With GGA-PBEsol, we obtain for Pb₃CdTe₂Se₂ in #11 (superlattice period 2 + 2) a calculated band gap of 0.4 eV.
With GGA-PBE, we obtain for Fe₂CoNiB₄ in #25 (superlattice period 1 + 1) a calculated band gap of 0.0 eV.
Calculations on a sheet of Sb2Se2Te (two layers, parallel, Se over Se) with HSE yield a calculated band gap of 1.1 eV.
With DFT-LDA, we obtain for a freestanding sheet of MoSTe (bilayer, 0° twist, Te atop Mo) a calculated band gap of 0.0 eV.
Calculations on PdAuSn₄Bi₄ in #5 (superlattice period 1 + 1) with SCAN yield a calculated band gap of 0.0 eV.
Calculations on a freestanding sheet of SbNbC₂ (bilayer, 0° twist, Sb atop Nb) with PBE+D3(BJ) yield a calculated band gap of 0.0 eV.
Calculations on Mo2W2S4Se3Te in Pm (1 + 1 superlattice) with GW (G0W0 from PBEsol) yield a calculated band gap of 1.2 eV.
Calculations on a freestanding sheet of CrPI (two monolayers stacked with a 180° twist, phosphorus above chromium) with rev-vdW-DF2 yield a calculated band gap of 0.0 eV.
With GGA-PBEsol, we obtain for Ag₂GaAlSe₄ in #82 a calculated band gap of 0.6 eV.
Calculations on Y₂AlGaN₄ in #156 (superlattice period 2 + 2) with RPBE yield a calculated band gap of 1.3 eV.
Calculations on CoNiAg₂Cu₄ in #123 (superlattice period 1 + 1) with GGA-PBEsol (remark: not the ground state) yield a calculated band gap of 0.0 eV.
In experiments on ZnGeAs2 (I-42d), the band gap is 1.15 eV. With HSE, we obtain for chalcopyrite zinc germanium arsenide a calculated band gap of 1.0 eV.
With GGA-PBEsol, we obtain for Sr₂MgZnF₈ in #123 (superlattice period 2 + 2) a calculated band gap of 4.2 eV.
Calculations on ordered Hf₀.₅Ti₀.₅Ge in #51 with GGA-PBEsol yield a calculated band gap of 0.0 eV.
With HSE06@PBE, we obtain for a freestanding sheet of InGaSSe a calculated band gap of 2.2 eV.
Calculations on Cd₂MgZnSeTe₃ in #6 (superlattice period 1 + 1) with GGA-PBEsol yield a calculated band gap of 0.8 eV.
With HSE, we obtain for a sheet of WSeTe (two layers, turned 180°, Te over Se) a calculated band gap of 1.3 eV.
Calculations on TaWSiGe in #25 (superlattice period 1 + 1) with GGA-PBEsol yield a calculated band gap of 0.0 eV.
With r2SCANh, we obtain for AlBNP in #187 a calculated band gap of 0.6 eV.
Calculations on BaSrZr₂O₆ in #225 with HSE06@PBE yield a calculated band gap of 5.1 eV.
Calculations on TaNb₅C₃N₃ in #157 (superlattice period 1 + 1) with GGA-PBEsol yield a calculated band gap of 0.0 eV.
As measured, SnSe2 (P-3m1) has a band gap of 1.31 eV (indirect absorption edge at 5-300 K). Calculations on tin diselenide (SnSe₂) in #122 with LAK yield a calculated band gap of 1.8 eV.
With HSE, we obtain for a freestanding sheet of Bi₂SeTe₂ (bilayer, 0° twist, Te atop Se) a calculated band gap of 0.8 eV.
With GW (G0W0 from PBE), we obtain for WMoSeSTe₂ in #156 (superlattice period 1 + 1) (remark: doubtful) a calculated band gap of 0.8 eV.
With r2SCAN0, we obtain for Ti₂Pt₂GeSi in #115 a calculated band gap of 2.5 eV.
Calculations on ordered AlSb₀.₅As₀.₅ in #26 (superlattice period 1 + 1) with HSE yield a calculated band gap of 1.6 eV.
Calculations on Ba2ZnMoO6 in Fm-3m with GGA-PBEsol yield a calculated band gap of 2.2 eV.
Calculations on ordered WS₁.₅Se₀.₅ in #156 with HSE06@PBE yield a calculated band gap of 1.3 eV.
Calculations on NbWS₃Te in #156 (superlattice period 1 + 1) with rev-vdW-DF2 yield a calculated band gap of 0.0 eV.
With GGA-PBE, we obtain for Cu₂ZnSnSe₂S₂ in #5 (superlattice period 1 + 1) a calculated band gap of 0.0 eV.
With HSE, we obtain for a freestanding sheet of indium monosulfide (InS) (bilayer, one layer rotated by 180°, S at the hollow site) a calculated band gap of 2.2 eV.
With PBE0@PBE, we obtain for Hf₂GeSiO₈ in #82 a calculated band gap of 7.3 eV.